Calculated properties

Task: estimate the revPBE result for ZrN (space group P63/mmc) (+2.25% biaxial strain in the (10-10) plane, other dimensions held).
Answer: mean density of states in a window of roughly ±0.2 eV centred on E_F 0.302 states/eV per atom

Q: What does PBE+U give for Rb4Cr5O12 (space group P1)?
A: The largest on-site spin moment is 2.960 μ_B.

Q: What does GGA-PBEsol give for RuCoSi4 (space group R-3m)?
A: The average volume per atom is 13.6 Å³ per atom.

Q: What does r2SCAN+D4 give for CuGaSiO4 (space group Cc)?
A: The calculated bandgap energy is 0.92 eV.

In experiments on unstrained LiNbO3 (R3c), the smallest direct gap is 4.3 eV (single crystal, 298 K, direct transition).
Task: estimate the HSE06@PBE result for LiNbO3 (space group P4mm) (+3.38% shear strain between [001] and [110]).
Answer: calculated minimum direct band gap 4.614 eV

Q: What does GGA-PBEsol give for K2NaBiF6 (space group P4/mmm) (under an applied pressure of 6 GPa)?
A: The a-axis lattice constant is 4.365 Å, the unit cell dimension c is 8.669 Å, the theoretical density is 4.264 g/cc, the avg. NN distance r_NN is 2.272 Å, the shortest Na–neighbor distance in the first coordination shell is 2.167 Å and the maximum distance from Na to its first-shell neighbors is 2.183 Å.

Task: estimate the GGA-PBE result for germanium (space group P43212) (+2.4% strain along [110], no Poisson relaxation).
Answer: minimum optical phonon frequency ω_min at the Γ point (imaginary modes negative) 50.20 cm^-1

As measured, Al0.5In0.5N (alloy, wurtzite, P63mc) has an optical gap of 2.56 eV (film, sputtered on sapphire, degenerate n-type 10^20-10^21 cm-3, Burstein-Moss shifted).
Task: estimate the HSE06@PBE result for AlInN2 (space group R-3m) (+2.25% uniaxial strain along [0001]).
Answer: calculated bandgap energy 3.00 eV

Experimentally, GeO2 (P42/mnm) has a band gap of 4.68 eV (rutile, 10 K, optical absorption).
Q: What does r²SCAN give for rutile germania?
A: The calculated bandgap energy is 2.48 eV.

Q: What does GGA-PBE give for wurtzite SiGe (space group P63mc) (under uniaxial strain of -3% in the [11-20] direction)?
A: The minimum optical phonon frequency ω_min at the Γ point (imaginary modes negative) is 70.01 cm^-1.

Task: estimate the GFN1-xTB (tight binding) result for Mo3ReS5Se3 (space group Pm) (remark: doubtful: it relaxed to a cell whose proportions differ from the given one's by over 8%).
Answer: average volume per atom 18.4 Å³ per atom

Task: estimate the GGA-PBEsol result for Au4PbP10 (space group R3m).
Answer: average volume per atom 20.2 Å³ per atom